First-principles data

the YAlO3 (11-20) surface (space group R-3c, #167) (5.3 Å thick) was studied in DFT-PBEsol, where its electron affinity equals 2.34 eV.

The As_Pb defect in PbGe3 (space group P-4m2, #115) (substituted fraction x = 1/8) was studied in DFT-PBEsol, where its lattice constant a equals 4.206 Å, its lattice constant c equals 6.024 Å, its mean distance from the doped site to its 4 nearest neighbours equals 2.529 Å and its change in volume per atom equals -1.178 %.

Within PBE+D3(BJ), a sheet of BiSb3Te6 (space group Cm, #8) (2-layer stack) is found to have an electron affinity of 4.30 eV.

Within SCAN, the W (110) surface (11.2 Å thick) (remark: doubtful: it includes the strain energy of another functional's geometry) is found to have a surface energy of 3.56 J/m². Measurements on W (bcc, Im-3m) find a mean surface energy of 2.8 J/m².

cinnabar HgTe (with +2.25% equibiaxial strain applied parallel to (0001)) was studied in DFT (LDA), where its computed widest gap near the Fermi level equals 0.303 eV and its computed gap between filled and empty levels equals 0.303 eV. In the lab, unstrained HgTe (F-43m) shows a band gap of 0.0 eV (300 K).

Within PBE+D3(BJ), Hf3ZrS8 (space group P-3m1, #164) is found to have a computed smallest direct gap of 0.922 eV.

The neutral Pt_i defect in CdI2-type PtSe2 (-1.5% biaxial strain in the (0001) plane, 27-atom supercell) was studied in PBE+D3(BJ), where its largest shift of a host atom equals 0.240 Å.

L12 LaTl3 (space group Pm-3m, #221) was studied in DFT-PBE (remark: doubtful: it includes the strain energy of another functional's geometry), where its formation energy equals -0.32 eV per atom. In experiments on it, the formation enthalpy is -181 kJ/mol, or -0.468 eV/atom (AuCu3 type, 298 K, calorimetry).

Vanadium substituting for molybdenum (site 1 of 3) in Mo5B6 (space group Cmmm, #65) (20% V-doped) was studied in WC, where its density of states within about 0.4 eV of the Fermi level equals 0.420 states/eV per atom.

Within DFT-r2SCAN, Au2P3 (space group C2/m, #12) is found to have a lattice constant a of 5.887 Å, a lattice constant b of 14.44 Å and a lattice constant c of 4.730 Å. In the lab, it shows a = 5.863, b = 14.439, c = 4.674 Å (X-ray diffraction, on the paper's own axes).

Within DFT-PBEsol, the Be_Al defect (site 1 of 7) in Al7P2As5 (space group R3m, #160) (substituted fraction x = 1/21) (remark: doubtful: it includes the strain energy of another functional's geometry) is found to have a substitution energy of 1.44 eV.

HfW2MoN4 (space group Pm) was studied in PET-OMat-S (machine-learned potential), where its volume equals 10.6 Å³ per atom.

Within optB88-vdW, a sheet of 1T-TiSe2 (5-layer stack) is found to have a work function of 5.52 eV.

Al12AgAu3 (space group Im-3m, #229) was studied in DFT-PBE, where its density equals 6.355 g/cm³, its mean distance to the nearest neighbour equals 2.868 Å, its lattice constant a equals 8.115 Å, its mean distance from Ag to its 12 nearest neighbours equals 2.868 Å and its mean distance from Au to its 12 nearest neighbours equals 2.869 Å.

Within PET-OMat-S (machine-learned potential), the neutral Va_Ge defect (next to 3 Ge and 1 Sn) in SnGe3 (space group R3m, #160) (28-atom cell, Ge-rich growth conditions) is found to have a formation energy of 1.58 eV.

Within DFT-PBEsol, the (110) surface of CoNi2Cu (space group Pmm2) (4.0 Å film) is found to have a net magnetic moment of 0.76 μB per atom.